Calculated properties

According to HSE06+D3, SnCu2SeS2 (space group Cmc21, #36) has a formation energy per atom of -0.39 eV atom⁻¹.

According to r²SCAN, Ir3Th (space group R-3m, #166) has a formation energy per atom of -0.72 eV atom⁻¹.

According to r²SCAN+rVV10, Bi6PbTe10 (space group R-3m, #166) has a formation energy per atom of -0.30 eV atom⁻¹. In the lab, it shows a formation enthalpy of -333 kJ/mol, or -0.203 eV/atom (298 K).

At the r²SCAN+rVV10 level, CoTa2 (space group I4/mcm, #140) shows a formation energy per atom of -0.18 eV atom⁻¹.

At the r²SCAN level, ZnYGe (space group P63/mmc, #194) shows a formation energy per atom of -0.78 eV atom⁻¹.

At the r²SCAN+rVV10 level, Y2GeSe4 (space group Fd-3m, #227) shows a formation energy per atom of -1.54 eV atom⁻¹.

At the r²SCAN level, Pd4SiSb (space group Pnma, #62) shows a formation energy per atom of -0.52 eV atom⁻¹.

At the HSE06 level, Cu2GeS3 (space group Imm2, #44) shows a formation energy per atom of -0.43 eV atom⁻¹. In experiments on Cu2GeS3 (Cc), the formation enthalpy is -214 kJ/mol (by electromotive force measurements).